Computed values

RaIn2H6 (R3m) by DD-RSH-CAM -> calculated smallest direct gap 3.708 eV
silica (I-42d), uniaxial strain ε = +3% along [110] by PBEsol (remark: without LO-TO splitting) -> highest zone-center phonon 1114 cm-1 [experimental value: unstrained SiO2 (P42/mnm): highest zone-centre phonon = 966.2 cm⁻¹ (Raman)]
HfSSe (P21/m) by rVV10 (remark: without LO-TO splitting) -> highest zone-center phonon 298 cm-1
KNa2AuS2 (Pnnm) by SevenNet-l3i5 (machine-learned potential) (remark: doubtful: it relaxed to a cell whose proportions differ from the given one's by over 8%; without LO-TO splitting) -> highest zone-center phonon 366 cm-1